crystal  symmetry  system  experiment  theory  remark  net magnetic moment μ [μB per atom]
MnFe2CoNi8  C2/m, #12  +2% [100] uniaxial strain  -  GGA-PBE  -  1.27
FePt  Pm-3m  -  FePt (P4/mmm): saturation moment per atom = 1.7 μB (magnetization)  GGA-PBEsol  not the ground state  1.71
WVO4  P2_1/c, #14  FM  -  GGA-PBE  -  0.39
Li2NiCr3O8  R-3m, #166  -  -  r²SCAN  -  0.57
Pt3Fe3Co2  P-4m2, #115  -  -  r²SCAN  -  1.75
Li2Mn5Si4O14  P1, #1  -  -  PBE+U  -  0.20
FeScO3  R32  on the lattice of FeGaO3  -  PBEsol0  -  0.00
CrI2  P2_1, #4  -3% [100] uniaxial strain  -  DFT-LDA  -  0.00